DFT results

Calculations on MgBe₂Se₃ (Cc) with a hybrid's calculation of manganese's light (HSE06 ΔSCF on r2SCAN+U's structure, scaled to measurement) yield an emission energy Eem of Mn²⁺ of 2.081 eV.
Calculations on the spinel cadmium indate (100) surface with band alignment in G0W0 (on r2SCAN's bands) yield an E_vac − E_VBM (G0W0, lowest-energy surface) of 7.40 eV and an EA (G0W0) of 4.57 eV.
With r2SCAN+rVV10, we obtain for AgSnTe2 (R-3m) a modulus of elasticity in shear of 28 GPa and a Young modulus of 72 GPa.
With r2SCAN, we obtain for the (10-17) surface of SrCu4As2 (R-3m) a work function Φ of 4.06 eV.